DFT results

DFT (LDA) predicts that ScSbSe3 (space group No. 160) has a theoretical E_gap of 0.57 eV.
DFT-HSE06 predicts that gallium incorporated on the mercury sublattice in K2HgSiTe4 (space group No. 121) (1/4 substitution) has a theoretical maximum gap around the Fermi energy of 1.284 eV and a theoretical occupied-unoccupied gap of 0.000 eV.
HISS gives SrAg2Te2(10-11) (space group No. 164) (slab thickness = 3.5 Å) a theoretical E_gap of 2.09 eV.
DFT-PBEsol predicts that Ca substituting for Y in YB4 (space group P4/mbm) (1 in 8) has a density of states N(E) averaged over approximately EF ± 0.4 eV of 0.123 states/eV per atom.
DFT-PBEsol gives a neutral zinc vacancy (8-fold site) in Hf5Zn3 (space group No. 123) (32 atoms/cell) a density of states N(E) averaged over approximately EF ± 0.4 eV of 0.686 states/eV per atom.
DFT-PBEsol predicts that a neutral hydrogen vacancy (12-fold site) in Sr2PtH4 (space group No. 139) (35-atom simulation cell, with respect to the elemental phases) has a defect formation energy of 0.28 eV.
DFT-r2SCAN predicts that Ta substituting for Ti (next to 4 Cu and 4 Ru) in Ti4Ru3Cu (space group Pmmm) (1 in 16) has a ΔE_sub of 0.51 eV.
CHGNet 0.3.0 (machine-learned potential) gives Ba3MnSb2O6(10-10) (space group No. 164) (slab thickness = 5.0 Å) a surface energy γ of 0.49 J/m2.
DFT-r2SCAN gives the (100) surface of Y2MnAsO8 (space group I-4m2) (10.6 Å film) a magnetic moment per atom of 0.17 μB/atom.
DFT-r2SCAN predicts that IrAu5 (space group P-1) (remark: doubtful) has a largest local magnetic moment (spin contribution) of 0.571 μ_B.
DFT-PBEsol gives gold incorporated on the nickel sublattice (site 2 of 2) in nickel orthovanadate (space group No. 64) (1/6 substitution) (remark: doubtful: the moment doesn't fit the electron count, so bands are partly filled on this k-mesh) a net spin magnetization integrated over the cell of 10.5 μ_B and a largest local magnetic moment (spin contribution) of 1.505 μ_B.
r2SCAN+SOC gives Ca6Pd2Ge(10-10) (space group No. 189) (slab thickness = 6.7 Å) (remark: doubtful: it includes the strain energy of another functional's geometry) a surface energy γ of 0.61 J/m2.
optPBE-vdW gives chlorine incorporated on the fluorine sublattice (next to 1 Co) in BiCo2F9 (space group No. 150) (1/27 substitution) (remark: not the ground state) a density of states N(E) averaged over approximately EF ± 0.4 eV of 0.611 states/eV per atom, a spin polarization around the Fermi energy of -52.61 %, a net spin magnetization integrated over the cell of 22.9 μ_B and a largest local magnetic moment (spin contribution) of 3.037 μ_B.
SOGGA predicts that a neutral titanium vacancy (site 7 of 9) in Ti13Si3 (space group No. 25) (32 atoms/cell) has a density of states N(E) averaged over approximately EF ± 0.4 eV of 1.160 states/eV per atom.
DFT (LDA) gives a neutral nitrogen vacancy in molybdenum mononitride (space group No. 194) (32 atoms/cell) a density of states N(E) averaged over approximately EF ± 0.4 eV of 0.429 states/eV per atom.
DFT-PBEsol gives CaCoPdGe2 (space group I-4m2) a density of states N(E) averaged over approximately EF ± 0.2 eV of 0.588 states/eV per atom, a spin polarization around the Fermi energy of 10.91 %, a G_Hill of 44.42 GPa, an E_VRH of 115.7 GPa, an elastic constant C11 of 146.5 GPa and an elastic constant C12 of 50.64 GPa.
DFT-PBEsol predicts that the (11-20) surface of SrMg2Rh (space group R3m) (11.5 Å film) has a density of states N(E) averaged over approximately EF ± 0.2 eV of 0.553 states/eV per atom.
HISS predicts that P substituting for O (next to 1 Ga and 2 Ta) in wolframite-type GaTaO4 (space group P2/c) (1 in 16) has a theoretical maximum gap around the Fermi energy of 1.738 eV, a theoretical occupied-unoccupied gap of 1.553 eV, a net spin magnetization integrated over the cell of 1 μ_B and a largest local magnetic moment (spin contribution) of 0.193 μ_B. As measured, undoped GaTaO4 (P2/c) has a band gap of 4.61 eV (powder, diffuse reflectance).
DFT (LDA) gives BaMn2Sn2 (space group No. 139) a density of states N(E) averaged over approximately EF ± 0.4 eV of 0.611 states/eV per atom and a largest local magnetic moment (spin contribution) of 3.272 μ_B.
vdW-DF3-opt2 gives phosphorus incorporated on the selenium sublattice (next to 1 Ge, 3 Li and 2 Zr) in Li2GeZrSe4 (space group No. 10) (1/16 substitution) (remark: doubtful: it includes the strain energy of another functional's geometry) a ΔE_sub of 1.35 eV.
rev-vdW-DF2 predicts that Sb3AsSe6 (space group No. 11) (remark: doubtful: it includes the strain energy of another functional's geometry) has a ΔHf of -0.16 eV/atom.
r2SCAN+SOC predicts that Sr2Au(001) (space group No. 58) (slab thickness = 6.7 Å) has a workfunction of 2.72 eV.
SG4 predicts that a neutral gold vacancy in CaAuBi (space group No. 36) (24-atom simulation cell, with respect to the elemental phases) (remark: doubtful: it includes the strain energy of another functional's geometry) has a defect formation energy of 0.51 eV.
SevenNet-l3i5 (machine-learned potential) predicts that Lu4Hf3O12 (space group No. 2) has a mean atomic volume of 12.7 Å3/atom.